Simulation summary

When a nanosheet of VS$_{2}$ (space group P$\bar{3}$m1) (3 layers thick) is calculated with PBE+D3(BJ), the density of states within about 0.2 eV of the Fermi level is 0.683 states/eV per atom. We ran HSE06@PBE on the tetragonal CsReO$_{4}$ (001) surface (space group I4$_{1}$/amd) (14.7 Å thick) and found that its electron affinity is 2.65 eV. When the ordered Sn$_{0.25}$Si$_{0.75}$ (11$\bar{2}$0) surface (space group R3m) (film thickness: 8.1 Å, termination: H) is calculated with r2SCAN meta-GGA, the computed smallest direct gap is 1.377 eV. When BC8 C is calculated with DFT (PBEsol), the lattice constant a is 4.452 Å. When the (0001) surface of Ni3S2 (space group R32) (4.7 Å film) is calculated with r2SCAN meta-GGA, the work function is 5.38 eV. We ran DFT (PBEsol) on the ordered PbS$_{0.5}$Se$_{0.5}$ (11$\bar{2}$0) surface (space group R$\bar{3}$m) (8.5 Å thick) and found that its computed band gap is 1.14 eV. Experiment gives bulk PbS0.5Se0.5 (alloy, Fm-3m) a band gap of 0.33 eV (300 K). We ran DFT (PBEsol) on Zr at the Hf position (next to 6 C) in Hf$_{2}$CN (space group R$\bar{3}$m) (-0.5% (0001) biaxial strain ({111} of the parent cubic lattice), 25% Zr-doped) and found that its lattice constant a is 3.206 Å, its lattice constant c is 31.80 Å, its mean distance from the doped site to its 6 nearest neighbours is 2.319 Å and its change in volume per atom is 0.653 %. We ran PBE+D3(BJ) on In3GaAs2Sb2 (space group Pm) (remark: doubtful: it includes the strain energy of another functional's geometry) and found that its formation energy is 0.01 eV/atom. When Pt$_{4}$RuIrNi$_{2}$Si$_{8}$ (space group Cm) is calculated with SevenNet-0 (machine-learned potential), the formation energy is -0.65 eV/atom. When Al$_{4}$PAs$_{2}$Sb (space group Cmmm) is calculated with PET-OMat-S (machine-learned potential), the elastic Debye temperature is 335.0 K. We ran DFT-LDA on the ordered Cd$_{0.5}$Hg$_{0.5}$S (100) surface (space group Pmn2$_{1}$) (8.3 Å thick) and found that its electron affinity is 4.69 eV. When a sheet of Sn3GeSe8 (space group P-3m1) (1 layer) is calculated with DFT-LDA, the hole mass (harmonic mean over directions) is 0.320 m_e. We ran DFT (PBE) on ordered SnS$_{1.75}$Se$_{0.25}$ (space group R3m) and found that its lattice constant a is 7.526 Å and its lattice constant c is 18.20 Å. We ran DFT (PBE) on the (100) surface of BaMnGe (space group P4/nmm) (7.9 Å film) (remark: doubtful: this method may have relaxed the cell to another structure than the given one) and found that its density of states within about 0.2 eV of the Fermi level is 0.618 states/eV per atom, its spin polarisation near the Fermi level is 6.44 % and its largest spin moment on one atom is 2.624 μB. When Pd at the Pt position (site 2 of 8) in ordered PtGe$_{0.5}$Si$_{0.5}$ (space group Pm) (substituted fraction x = 1/16) is calculated with r2SCAN meta-GGA, the density of states within about 0.4 eV of the Fermi level is 0.242 states/eV per atom. When a neutral Se vacancy in zinc-blende ZnSe (space group F-43m) (32-atom cell, Zn-rich) is calculated with PET-OMat-S+D3(BJ) (machine-learned potential), the formation energy is 2.26 eV. We ran LAK on Mg$_{2}$Ge$_{2}$AsP$_{3}$ (space group C2) (remark: doubtful: it includes the strain energy of another functional's geometry) and found that its energy of mixing from MgGeP2 and MgGeAs2 in the I-42d structure is 4.047 meV/atom. We ran DFT (PBEsol) on the AuCuAl$_{4}$ (110) surface (space group Cmme) (8.8 Å thick) and found that its mean distance to the nearest neighbour is 2.509 Å, its distance between the film's outermost nuclei is 7.236 Å and its shortest distance between two atoms is 2.405 Å. When Te-I is calculated with DFT-LDA, the volume is 31.0 Å³/atom. Measurements on it find a volume of 33.77 Å³/atom (diffraction). When the rock-salt LaSe (110) surface (10.6 Å thick) is calculated with r2SCAN meta-GGA, the density of states within about 0.2 eV of the Fermi level is 0.750 states/eV per atom. We ran DFT (PBEsol) on BiTaN$_{2}$S (space group P$\bar{6}$m2) and found that its formation energy is -0.44 eV/atom. When Sn3Ge2Si (space group P3m1) is calculated with SevenNet-l3i5 (machine-learned potential) (remark: without LO-TO splitting), the highest zone-center phonon frequency is 309 cm-1. When Ru$_{2}$CoAl$_{3}$ (space group Cmmm) is calculated with DFT (PBEsol), the lattice constant a is 4.132 Å, the lattice constant b is 12.38 Å and the lattice constant c is 2.961 Å. We ran PBE+D3(BJ) on Hg at the Ga position in ordered In$_{0.5}$Ga$_{0.5}$Se (space group R3m) (substituted fraction x = 1/7) and found that its lattice constant a is 3.933 Å, its lattice constant c is 24.00 Å, its mean distance from the doped site to its 4 nearest neighbours is 2.725 Å and its change in volume per atom is 0.514 %.